{"compound": "Pt2SO", "space_group": "Fmmm", "method": "PBEsol", "longitudinal wave velocity of the polycrystalline aggregate [km s⁻¹]": 4.169, "v_t (polycrystal) [km s⁻¹]": 1.658, "Debye temperature Θ_D from the average sound velocity [K]": 225.3}
{"compound": "ordered TaMo0.5W1.5", "space_group": "#65", "method": "SOGGA11", "cell volume per atom [Å³ per atom]": 16.7}
{"compound": "VW2", "space_group": "#139", "system": "under +4.5% shear between [001] and [110]", "method": "optB88-vdW", "remark": "without LO-TO splitting", "ω_max(Γ) [cm-1]": 303}
{"compound": "MgBeHg2Te4", "space_group": "#121", "method": "EV93", "remark": "doubtful", "orientationally averaged electronic relative permittivity ε_r,∞": 8.991, "static refractive index n(0) averaged over directions": 2.998}
{"compound": "YNi2GeP", "space_group": "#107", "method": "HSE12s", "N(E) within ~0.2 eV of E_F [states/eV per atom]": 0.310}
{"compound": "SiGeN2O", "space_group": "P1", "system": "+1.5% biaxial strain in the (001) plane", "method": "HSE06+BSE", "n at 589 nm including e–h interaction": 2.007}
{"compound": "SrLaPt2Sb2", "space_group": "#164", "method": "PBEsol", "remark": "without LO-TO splitting", "ω_max(Γ) [cm-1]": 191}
{"compound": "SrCuPb", "space_group": "#109", "method": "PET-MAD-S 1.6 (machine-learned potential)", "lowest zone-center optical phonon frequency (negative if imaginary) [cm-1]": 45.72}
{"compound": "zinc-blende SiGe", "space_group": "F-43m", "system": "+1% uniaxial strain along [110]", "experimental value": "Si0.5Ge0.5 (alloy, amorphous): optical gap 1.43 eV (film, hydrogenated a-Si,Ge:H, about 50 at.% Ge, magnetron sputtered, Tauc plot)", "method": "HSE06", "calculated band-gap energy [eV]": 1.04}
{"compound": "Ba3Hf2S7", "space_group": "#139", "method": "TASK", "calculated band-gap energy [eV]": 1.57}
{"compound": "paramontroseite VO2", "space_group": "Pnma", "method": "TPSS", "N(E) within ~0.4 eV of E_F [states/eV per atom]": 0.464, "near-E_F spin polarization [%]": 97.28, "largest atomic spin magnetic moment [Bohr magnetons]": 1.038}
{"compound": "ScPt2Pb", "space_group": "#225", "method": "PBEsol", "calculated band-gap energy [eV]": 0.00}
{"compound": "FeNi3Al4", "space_group": "#123", "system": "biaxially strained by +1.2% in the (100) plane", "method": "rev-vdW-DF2", "cell volume per atom [Å³ per atom]": 12.0}
{"compound": "LaAlCl6", "space_group": "Fm-3m", "method": "AM05", "Poisson's ratio (Voigt–Reuss–Hill average)": 0.324, "longitudinal wave velocity of the polycrystalline aggregate [km s⁻¹]": 5.071, "v_t (polycrystal) [km s⁻¹]": 2.590, "Debye temperature Θ_D from the average sound velocity [K]": 269.2}
{"compound": "rhombohedral WS2", "experimental value": "volume 17.74 Å³/atom (diffraction)", "method": "r2SCAN+rVV10", "cell volume per atom [Å³ per atom]": 18.1}
{"compound": "Ba2IBr3", "space_group": "P-4m2", "method": "rVV10", "highest Γ-point phonon frequency of the simulation cell [cm-1]": 112.3, "BaI2–BaBr2 mixing energy (Fm-3m endmembers as reference) [meV atom⁻¹]": 18.57}
{"compound": "CuAgHgGeS4", "space_group": "I-4", "method": "HSE06", "effective mass of electrons [m0]": 0.15}
{"compound": "CoNiP", "space_group": "#129", "method": "MACE-MPA-0 (machine-learned potential)", "cell volume per atom [Å³ per atom]": 11.2}
{"compound": "CaPbHfZrO6", "space_group": "Cm", "method": "PBEsol", "effective mass of electrons [m0]": 0.54}
{"compound": "LiInS2", "space_group": "#166", "experimental value": "LiInS2 (orthorhombic, Pna21): band gap 3.57 eV", "method": "HSE06", "calculated minimum direct band gap [eV]": 2.847}
{"compound": "ordered Mg0.5Cd0.5O", "space_group": "#15", "method": "PBEsol", "E_form [eV/atom]": -1.74}
{"compound": "VCr2", "space_group": "#139", "method": "r2SCAN", "Debye temperature Θ_D from the average sound velocity [K]": 558.7}
{"compound": "V2RuNiSn2", "space_group": "#122", "method": "r2SCAN", "remark": "without LO-TO splitting", "ω_max(Γ) [cm-1]": 281}
{"compound": "NbCo2Ga", "space_group": "I4/mmm", "method": "r2SCAN", "N(E) within ~0.4 eV of E_F [states/eV per atom]": 0.258, "near-E_F spin polarization [%]": 74.86, "highest Γ-point phonon frequency of the simulation cell [cm-1]": 257.0, "largest atomic spin magnetic moment [Bohr magnetons]": 1.169}